Crystal & Symmetry & measured & Functional & Remark & Result \\
\hline
ordered Hf0.2Zr0.8C & I4/mmm, tetragonal & - & r2SCAN meta-GGA & - & reflectance at 450 nm 39 %; reflectance at 550 nm 43 %; reflectance at 633 nm 46 %; reflectance at 650 nm 46 % \\
ZnSc2YO & P4/mmm, tetragonal & - & r2SCAN meta-GGA & - & per-atom electron population of the occupied O(2p) states 4.9; centre of gravity of the occupied O 2p states with respect to the Fermi energy -6.94 eV \\
PtRh4B2 & Ima2, orthorhombic & - & r2SCAN meta-GGA & - & N(EF) including spin-orbit coupling 0.95 per eV per atom; cohesion energy calculated with SO coupling 5.71 eV atom⁻¹ \\
Sn4Zn3PtBa2 & P-4m2, tetragonal & - & r2SCAN meta-GGA & - & ε′(633 nm) 0.76; Im(ε) at 633 nm 21 \\
C12H10CoN6O6 & P2_1/c, monoclinic & - & r2SCAN+rVV10 & - & hydrostatic pressure coefficient of the energy gap -20.4 meV/GPa; calculated change in band gap per unit volumetric strain 0.23 eV; calculated aV (lowest direct gap) 0.23 eV; relative change in magnetic moment per unit volumetric strain, (dM/M)/(dV/V) 0.03; bulk modulus of elasticity 11.1 GPa \\
C37H18Cl12O6P2 & R3, rhombohedral & - & r2SCAN+rVV10 & - & closest C–H contact distance 1.08 Å; closest C–O contact distance 1.34 Å; C–C nearest-neighbor distance 1.38 Å; closest C–Cl contact distance 1.71 Å; closest P–O contact distance 1.71 Å; closest C–P contact distance 1.79 Å \\
Cs5U2S4AtCl8 & Immm & - & r2SCAN+rVV10 & - & cell volume per atom 34.0 Å^3/atom \\
(NH4)2CrCl5·H2O & Pnma & - & r2SCAN+U+rVV10 & - & principal EFG component Vzz at the N site 0.32 ×10²¹ V/m²; nitrogen electric field gradient (EFG) asymmetry parameter 0.92; N quadrupolar coupling magnitude 0.160 MHz; max. NQR freq. (N) 0.157 MHz; principal EFG component Vzz at the Cr site 2.18 ×10²¹ V/m²; chromium electric field gradient (EFG) asymmetry parameter 0.54 \\
AlZn2Au6 & C2/m, monoclinic & - & r2SCAN meta-GGA & - & enthalpy of formation -0.20 eV atom⁻¹ \\
RhMnSb6 & C2/m, monoclinic & - & r2SCAN+rVV10 & metallic, and in good metals electrons carry most of the heat & bulk-to-shear modulus ratio 1.51; longitudinal speed of sound 4.19 km/s; shear wave velocity 2.49 km/s; average elastic wave velocity vm 2.75 km/s; Debye temperature (ΘD) 278 K; minimum phonon thermal conductivity 0.59 W/mK \\
MgZrPd2 & Fm-3m & - & r2SCAN meta-GGA & - & elastic shear modulus 40.4 GPa; modulus of elasticity 110 GPa; Poisson's ratio 0.36; ρ 7.88 g cm⁻³; bulk modulus of elasticity 133 GPa; universal anisotropy 0.35 \\
GaRh3Mg2 & P-3m1, trigonal & - & r2SCAN meta-GGA & - & C_abs/V of a small sphere in water (400–700 nm) 21 μm²/μm³; C_abs/V of a small sphere in water (700–1350 nm) 7.6 μm²/μm³ \\
PrKSiSe4 & P2_1, monoclinic & - & r2SCAN+rVV10 shifted to the HSE06 gap & 4f levels left out & threshold energy for direct absorption of 1 per micrometer 3.21 eV; calculated absorption onset energy minus bandgap 0.28 eV; threshold energy for direct absorption of 10 per micrometer 3.68 eV; coefficient of direct absorption for 589 nm light 0.00 per μm; theoretical maximum power conversion efficiency of a 0.5 μm thick solar cell from direct absorption 2.7 % \\
CrOF & Cmcm & - & r2SCAN+U+rVV10 & - & enthalpy of formation -2.61 eV atom⁻¹ \\
Nb2PtSe2S4 & C2/m & - & HSE06 hybrid DFT & - & calculated E_gap with SO coupling 0.00 eV \\
GdBiTe3 & R3m & - & r2SCAN+rVV10 & - & conduction-band effective mass parallel to the ab plane 0.83 mₑ; electron effective mass along the c axis 1.1 mₑ \\
Lu(CH3ON)2(HCO2)3 & C2, monoclinic & volume 9.54 Å³/atom (293 K, diffraction) & r2SCAN meta-GGA & - & cell volume per atom 9.6 Å^3/atom \\
BiGaHf4 & I422, tetragonal & - & r2SCAN meta-GGA & - & ε′(633 nm) 6.2; Im(ε) at 633 nm 16 \\
Ba7CuFe6F34 & C2/m & - & r2SCAN+U & - & enthalpy of formation -3.32 eV atom⁻¹ \\
GaMg2NaS4 & I-42m, tetragonal & - & r2SCAN meta-GGA & - & splitting of the top two valence bands 0.08 eV \\
Zr2O & Pnnm, orthorhombic & - & r2SCAN meta-GGA & - & unscreened free-carrier plasma energy ħω_p 3.17 eV; lowest unscreened intraband plasma energy over electric-field directions 2.60 eV; lowest plasmon energy 15.56 eV; total solar absorptance of an opaque surface 49 %; T_lum (film thickness 10 nm) 30 %; hyperbolic bandwidth 0.00 eV \\
AlMnRh2 & P4/mmm, tetragonal & - & r2SCAN meta-GGA & - & closest Rh–Al contact distance 2.57 Å; closest Rh–Mn contact distance 2.65 Å \\
PdIrHf2 & Fm-3m, cubic & - & r2SCAN meta-GGA & - & interband contribution to ε2 at 3 eV 5.6; interband contribution to ε2 at 5 eV 14 \\
CaRbBrCl2 & P4mm, tetragonal & - & r2SCAN+rVV10 & - & average Rb Bader charge 0.89 e; average Ca Bader charge 1.57 e; average Br Bader charge -0.81 e; average Cl Bader charge -0.83 e \\